TaSe₄ (P4/mcc, tetragonal) by r2SCAN+rVV10 => atomic volume 22.4 Å³ per atom
Zr₂Ni₃ (Cmcm, orthorhombic) by r2SCAN meta-GGA => atomic volume 15.1 Å³ per atom
Sc2Ni12P7 (P-6) by r2SCAN meta-GGA => atomic volume 11.7 Å³ per atom [measured: volume 12.03 Å³/atom (diffraction)]
Ba₂MgTi₃O₉ (P4/mmm, tetragonal) by r2SCAN+rVV10 => atomic volume 12.1 Å³ per atom
CaNiO₃ (P6₃22, hexagonal) by r2SCAN+U => atomic volume 12.2 Å³ per atom
MgIn₂Se₄ (R3̄m, rhombohedral) by rev-vdW-DF2 => atomic volume 27.6 Å³ per atom
KSrVO₄ (Pnma, orthorhombic) by r2SCAN+rVV10 => atomic volume 15.1 Å³ per atom [measured: volume 15.30 Å³/atom (diffraction)]
YCuW₂O₈ (P2/c, monoclinic) by HSE06 hybrid DFT => atomic volume 12.4 Å³ per atom [measured: volume 12.21 Å³/atom (diffraction)]